Within PET-OMat-S (machine-learned potential), Cu₄NiPt₅ (space group P4/mmm, no. 123) is found to have a single-crystal elastic constant C44 of 83.48 GPa, a Poisson's ratio (Voigt–Reuss–Hill average) of 0.347, a longitudinal sound velocity vl (polycrystalline) of 4.207 km/s, a vt (polycrystal) of 2.036 km/s and a Debye temperature (elastic) of 284.6 K. Zn₂Au₅Mg (space group I4/mmm, no. 139) (same cell size and shape as MgAu₅Ag₂) was studied in PBEsol, where its average DOS within approximately ±0.2 eV of the Fermi level equals 0.298 states/eV per atom, its Voigt–Reuss–Hill shear modulus equals 20.12 GPa, its Young's modulus (Voigt–Reuss–Hill average) equals 56.86 GPa, its single-crystal elastic constant C11 equals 130.0 GPa, its single-crystal elastic constant C12 equals 112.9 GPa and its single-crystal elastic constant C13 equals 97.07 GPa. NiTa₄ (space group I4/m, no. 87) was studied in r2SCAN, where its single-crystal elastic constant C33 equals 260.8 GPa, its single-crystal elastic constant C44 equals 52.44 GPa, its Poisson's ratio (Voigt–Reuss–Hill average) equals 0.394, its longitudinal sound velocity vl (polycrystalline) equals 4.130 km/s, its vt (polycrystal) equals 1.728 km/s and its Debye temperature (elastic) equals 227.8 K. Sn3Br2I4 (space group P-3m1) was studied in r²SCAN+rVV10, where its a-axis lattice constant equals 4.434 Å, its cell length c equals 20.41 Å, its D_calc equals 4.889 g/cm^3, its average nearest-neighbour interatomic distance equals 3.104 Å, its minimum first-shell distance around Br equals 3.004 Å and its longest Br–X distance (X = first-shell neighbor) equals 3.004 Å. Within PET-OMat-S (machine-learned potential), ordered NaInS₁.₅Te₀.₅ (space group C2, no. 5) (same cell size and shape as Ag₂In₂S₃Te) is found to have a Voigt–Reuss–Hill shear modulus of 7.03 GPa, a Young's modulus (Voigt–Reuss–Hill average) of 19.77 GPa, a Poisson's ratio (Voigt–Reuss–Hill average) of 0.405, a longitudinal sound velocity vl (polycrystalline) of 3.418 km/s, a vt (polycrystal) of 1.364 km/s and a Debye temperature (elastic) of 152.5 K. Al₃Ag₃Co₂ (space group P4/mmm, no. 123) was studied in r²SCAN+rVV10, where its average DOS within approximately ±0.2 eV of the Fermi level equals 0.361 states/eV per atom, its DOS spin polarization near EF equals -17.59 % and its largest atomic spin magnetic moment equals 1.209 μB. MoTa₂O₆ (space group P3̄1m, no. 162) was studied in r2SCAN, where its cell volume per atom equals 11.8 Å3/atom. Within PBEsol+DMFT, Ga₂ZnCo₉ (space group P4/mmm, no. 123) ((001) in-plane biaxial strain of -4.5%) is found to have a largest persistent d-electron local moment in the paramagnet of 0.786 μB, a largest instantaneous d-shell magnetic moment of 1.567 μB and a quasiparticle mass enhancement 1/Z of 2.249. IrRuLaAsP (space group C222, no. 21) was studied in r2SCAN, where its cell volume per atom equals 18.8 Å3/atom. Within PBEsol, Ag₄Y₃LaO₄ (space group I4mm, no. 107) is found to have a cell volume per atom of 18.5 Å3/atom. Within HSE06, Ca₃GeO (space group Imma, no. 74) (+2.25% strain applied along the [010] axis) is found to have a theoretical lowest direct bandgap of 0.513 eV, a strain energy Es of 3.723 meV atom⁻¹ and a uniaxial tensile stress (negative in compression) of 2.452 GPa. When unstrained Ca3GeO (Imma) is measured, the band gap is 0.8 eV (powder, diffuse reflectance). PtCoFe₂La₂B₄ (space group C222, no. 21) was studied in r2SCAN, where its a-axis lattice constant equals 5.252 Å, its b lattice parameter equals 10.21 Å, its cell length c equals 5.255 Å, its D_calc equals 8.089 g/cm^3, its average nearest-neighbour interatomic distance equals 2.200 Å and its minimum first-shell distance around B equals 1.936 Å.